DFT results

formula & space group & case & measured & theory & remark & result \\
\hline
D022 titanium trialuminide & - & - & formation enthalpy -142.3 kJ/mol (γ) & GGA-PBEsol & - & E_form -0.41 eV per atom \\
As1 O6 Pb1 Sb1 & P312 & under biaxial strain of +1% in the (0001) plane & - & PET-MAD-S 1.6 (machine-learned potential) & - & strain energy 2.595 meV atom⁻¹; mean in-plane stress σ_∥ (positive = tensile) 2.984 GPa \\
FeCo2NiB4 & Pm & at 16 GPa & - & DFT-LDA & doubtful & N(E) within ~0.2 eV of E_F 0.249 states/eV per atom \\
cesium bromide (CsBr) & Fm-3m & at the lattice parameters of RbBr & - & GGA-PBEsol & - & ⟨d_NN⟩ 3.422 angstrom; average Cs-site bond length (6 nearest neighbors) 3.422 angstrom \\
Ga7 P4 Sb3 & Cm & under biaxial strain of -0.75% in the (001) plane & - & TASK & - & theoretical band gap 1.07 eV \\
hexagonal-diamond germanium & P6_3/mmc & uniaxially strained by +3% along [11-20] & unstrained Ge (Fd-3m): volume 22.63 Å³/atom (diffraction) & GFN1-xTB (tight binding) & - & volume per atom 24.6 Å^3/atom \\
Al2 As3 Ga1 & Imm2 & - & - & mBJ & - & theoretical direct gap E_g,dir 2.314 eV \\
Co1 Fe3 Ni5 Pt3 & Pmmm & - & - & r²SCAN & doubtful: it includes the strain energy of another functional's geometry & E_form -0.20 eV per atom \\
Li3 Na1 Nb2 O12 Ta2 & Cm & under biaxial strain of +3% in the (001) plane & - & PBE0@PBE & - & theoretical band gap 6.29 eV \\
Hf1 Pt1 Se4 & P2/m & under biaxial strain of -3% in the (100) plane & - & PBE+D3(BJ) & - & volume per atom 21.6 Å^3/atom \\
Rb1 S1 Se1 Ti1 & Pmm2 & - & - & PET-OMat-S (machine-learned potential) & without LO-TO splitting & highest phonon wavenumber at q = 0 (without LO–TO splitting) 312 cm^-1 \\
LaB3C3 & R3m & - & - & r²SCAN & - & N(E) within ~0.2 eV of E_F 0.173 states/eV per atom \\